- Nb3Si3C5 (No. 8): r2SCAN+rVV10 electronic DOS in a window of about ±0.4 eV centered on the Fermi energy 0.174 states/eV per atom
- WSe2, 2D sheet: PET-OMat-S+D3(BJ) (machine-learned potential) lowest optical-branch frequency at the BZ center (negative for an imaginary mode) 169.4 cm-1
- Sb2S3 (No. 166): rev-vdW-DF2 average volume per atom 24.3 Å^3/atom [observed: Sb2S3 (Pnma): volume 24.30 Å³/atom (diffraction)]
- Se (C2/m): PBE+D3(BJ) average volume per atom 22.0 Å^3/atom [observed: Se (P21/c): volume 28.47 Å³/atom (173 K, diffraction)]
- Al3As2Sb (No. 44): PBEsol G_VRH 35.24 GPa, Hill Young's modulus E_H 89.55 GPa, VRH Poisson's ratio 0.271, empirically estimated Vickers hardness 5.322 GPa, longitudinal wave speed c_L in a polycrystal 5.348 km/s
- NdY2O4Cl (P4/mmm): SevenNet-0 (machine-learned potential) lowest optical-branch frequency at the BZ center (negative for an imaginary mode) -80.87 cm-1
- Cd4Se3Te (P3m1), +1.5% uniaxial strain along [0001]: r2SCAN average volume per atom 30.6 Å^3/atom
- PbBaPI (No. 25): PBE (remark: without LO-TO splitting) maximum zone-center phonon frequency (no LO-TO splitting) 247 cm-1
- BiTl (No. 221): PBEsol average volume per atom 29.5 Å^3/atom
- TaGe2Sb (No. 156): PET-OMAD-S (machine-learned potential) (remark: doubtful: it includes the strain energy of another functional's geometry) formation enthalpy 0.35 eV per atom
- SnSiO4 (No. 166): SevenNet-0+D3(BJ) (machine-learned potential) formation enthalpy -1.85 eV per atom
- Ga2InP3 (No. 186): PBE elastic constant C13 30.68 GPa, elastic constant C33 156.3 GPa, elastic constant C44 34.44 GPa, VRH Poisson's ratio 0.248, empirically estimated Vickers hardness 6.279 GPa, longitudinal wave speed c_L in a polycrystal 5.410 km/s
- MoSSe (No. 186), +0.8% biaxial strain in the (0001) plane: PBE+D3(BJ) lowest optical-branch frequency at the BZ center (negative for an imaginary mode) 32.73 cm-1
- NbTi2VSi8 (No. 38): PBEsol electronic DOS in a window of about ±0.4 eV centered on the Fermi energy 0.438 states/eV per atom
- Ni3RuGe3Si (No. 6), +2.4% biaxial strain in the (001) plane: PBE electronic DOS in a window of about ±0.2 eV centered on the Fermi energy 0.363 states/eV per atom, E_strain 11.57 meV/atom, mean biaxial stress (tension positive) 5.433 GPa
- FeKTe2 (No. 15): PET-OMat-S (machine-learned potential) K_0 14 GPa
- Nb3WO8 (Cmmm): PET-MAD-S 1.6 (machine-learned potential) average volume per atom 11.6 Å^3/atom
- YGa2BN4 (No. 6): PBEsol average volume per atom 11.4 Å^3/atom
- Sn4Ni3 (No. 12), -1% uniaxial strain along [010]: PET-MAD-S 1.6 (machine-learned potential) average volume per atom 17.6 Å^3/atom [observed: unstrained Sn4Ni3 (C2/m): volume 17.86 Å³/atom (diffraction)]
- GaIn2BN4 (Cm), at 6 GPa: PBE CBM effective mass 0.11 mₑ
- AlInP2 (No. 46): HSE06@PBE calculated bandgap 2.19 eV [observed: In0.5Al0.5P (zincblende random alloy, F-43m): smallest direct gap 2.6 eV (film, low-temperature optical absorption)]
- WVP2Cl2 (No. 187): PBEsol (remark: doubtful: the k-mesh, or the interpolation on it, may be too coarse) electronic DOS in a window of about ±0.2 eV centered on the Fermi energy 0.687 states/eV per atom
- Cr4NbTa (No. 216): vdW-DF-C09 electronic DOS in a window of about ±0.2 eV centered on the Fermi energy 1.014 states/eV per atom
- weberite-type TaY3O7 (No. 20): SevenNet-0 (machine-learned potential) formation enthalpy -3.44 eV per atom
- NiRh2Fe (No. 187): PET-OMat-S (machine-learned potential) formation enthalpy 0.02 eV per atom
- Sr3GeS (No. 156), +3% biaxial strain in the (0001) plane: LDA (remark: doubtful: the gap is so narrow that the bands may be crossed or inverted) calculated bandgap 0.06 eV
- zinc-blende GaSb (F-43m), +1.6% biaxial strain in the (110) plane: LDA average volume per atom 28.4 Å^3/atom
- CsCl-type CoSi: PBE electronic DOS in a window of about ±0.2 eV centered on the Fermi energy 0.830 states/eV per atom, average v_F 2.490 10⁵ m/s, DOS spin polarization near E_F -57.83 %, maximum spin magnetic moment on a single atom 0.603 μ_B
- Pt2VSe4Te2 (No. 164), at 6 GPa: PBE+D3(BJ) average volume per atom 20.0 Å^3/atom
- WVO5 (No. 107): SCAN average volume per atom 16.5 Å^3/atom
- IrSbS (No. 31): LDA average volume per atom 18.5 Å^3/atom [observed: IrSbS (Pca21): volume 18.23 Å³/atom (diffraction)]
- SnPbTe2 (No. 166): PBE (remark: without LO-TO splitting) maximum zone-center phonon frequency (no LO-TO splitting) 106 cm-1 [observed: Pb0.5Sn0.5Te (alloy, cubic rocksalt, Fm-3m): highest zone-centre phonon 41.13 cm⁻¹ (300 K, inelastic neutron scattering)]